DFT results

| Compound | Space group | Case | Method | Result | measured |
|---|---|---|---|---|---|
| Pd2AgH3 | Immm | - | r²SCAN | ρ 9.67 g cm⁻³; energy relative to competing phases 67 meV/atom; atomisation energy per atom 3.03 eV per atom; N(EF) 0.15 per eV per atom | - |
| ordered NaBa0.5Sr0.5H3 | R3 | - | r²SCAN | E_form -0.45 eV per atom | - |
| MnThSe3 | Cmcm | - | r²SCAN | CBM effective mass 1.14 mₑ | - |
| TlPb2S2Cl | Cmme | - | r2SCAN+rVV10 | E_form -0.82 eV per atom | - |
| YbCu2Ge2 | I4/mmm | - | r²SCAN | net magnetic moment μ 0.00 μB per atom | - |
| LiTlSb2 | Pmmm | - | r2SCAN+rVV10 | solar absorptance αs (flat surface) 41 %; plasmonic FOM (−Re ε/Im ε) at 300 nm 0.33 | - |
| TlNdSe2 | R-3m | - | r2SCAN+rVV10 | E_form -1.58 eV per atom | - |
| bismuth triiodide (BiI3) | R-3c | - | HSE | calculated direct gap Eg^dir 2.07 eV | BiI3 (R-3): smallest direct gap = 1.96 eV (single crystal, spectroscopic ellipsometry) |
| SrYS2 | P4/nmm | - | GGA-PBE | majority-minus-minority spin polarisation of the current 0.0 % | - |
| TlSnBi | Imm2 | - | r²SCAN | ρ 9.38 g cm⁻³; energy relative to competing phases 112 meV/atom; atomisation energy per atom 2.44 eV per atom; N(EF) 0.44 per eV per atom | - |
| Sr2AgAu | Amm2 | - | r²SCAN | volume 30.4 Å³/atom | - |
| Cs2AgScCl6 | Fm-3m | - | HSE06+D3 | net magnetic moment μ 0.00 μB per atom | - |
| Bi2SnTe4 | R-3m | temperature: 300 | Boltzmann equation in PET-MAD (on a structure that the potential relaxed and DFT didn't) | MFP below which phonons contribute 50% of κ_lat at 300 K (ML potential, BTE) 15.1 nm | - |
| Ba2IrO4 | I4/mmm | - | r²SCAN | volume 15.4 Å³/atom | - |
| boron oxide (B2O3) | C2 | - | a learned potential, on a structure that the potential relaxed and DFT didn't | volume of the MLFF-optimized structure without DFT optimization 12.02 Å³/atom; MLIP formation energy (MLIP-relaxed structure, no DFT relaxation) -2.643 eV per atom; machine-learned force field energy above the hull of competing phases (MLFF-optimised geometry, not optimised by DFT) 43 meV/atom | B2O3 (P3121): volume = 9.05 Å³/atom (diffraction); B2O3 (amorphous, vitreous): formation enthalpy = -1252.2 kJ/mol (298 K) |
| NbS2I2 | P-1 | - | r2SCAN+rVV10 | net magnetic moment μ 0.00 μB per atom | - |
| LuRh3O6 | C2/m | - | r²SCAN | net magnetic moment μ 0.00 μB per atom | - |
| BaPb2V2O8 | R-3m | - | HSE | calculated Eg 4.42 eV | - |
| MgPdIn | Pnma | - | r2SCAN, from the optical spectrum | intraband plasma energy ħω_p 5.86 eV | - |
| CrB-type yttrium monosilicide | Cmcm | - | r²SCAN | ρ(300 K) for 8 nm × 8 nm wire from r2SCAN 17.1 micro-ohm cm | - |
| TmIr3B2 | P6/mmm | - | r²SCAN | mean linear thermal expansion coefficient at 300 K within the full quasi-harmonic approximation (r2SCAN) 9.6 ×10⁻⁶ K⁻¹ | - |
| CaPd3Si2 | P6/mmm | wavelength: 633, thickness: 10 | GGA-PBEsol | chroma in the L*a*b* color space 6; solar absorptance αs (flat surface) 41 %; luminous transmittance in daylight (10 nm film) 41 %; width of the photon-energy interval showing hyperbolic behaviour 0.00 eV; 633 nm reflectivity contrast between light polarizations 29 points; volume-normalized absorption cross-section of a small spherical particle in water, averaged over λ = 400–700 nm 23.1 μm² per μm³ | - |
| K2AuAs | Cmcm | - | HSE06 with spin-orbit coupling | calculated Eg 1.44 eV | - |
| lithium iodide (LiI) | P6_3mc | - | r²SCAN | hydrostatic piezoelectric strain constant 0.5 pC/N; algebraically smallest principal piezoelectric strain constant under a polar-axis field -6.4 pC/N; largest shear piezoelectric strain constant 17.7 pC/N; k²_max (thickness-shear mode) 4.6 % | - |